Simulation summary

CdThBr6 (C2/m, no. 12) was studied in r2SCAN+D3(BJ), where its conduction-band effective mass equals 0.62 m₀.
Within DFT-PBEsol, AlNbO4 (I41md) is found to have a lowest zone-center optical phonon frequency (negative if imaginary) of 68.21 1/cm, an average ε_∞ of 5.256, an orientation-averaged linear thermal expansion coefficient α_L(300 K) of 6.072 10⁻⁶/K, an α_⊥c(300 K) of 4.783 10⁻⁶/K, a CTE ∥ c at 300 K of 8.649 10⁻⁶/K and a Grüneisen coefficient at a temperature of 300 K of 1.372.
Experiment gives unstrained SnTe (Fm-3m) a volume of 31.45 Å³/atom (diffraction). Within r2SCAN+rVV10, SnTe (R-3m) (+0.75% biaxial strain in the (0001) plane) is found to have an atomic volume of 33.8 Å³/atom.
Pt4Zn (I4/m) was studied in MS-PBEl, where its density of states N(E) averaged over approximately E_F ± 0.2 eV equals 1.060 states/eV per atom.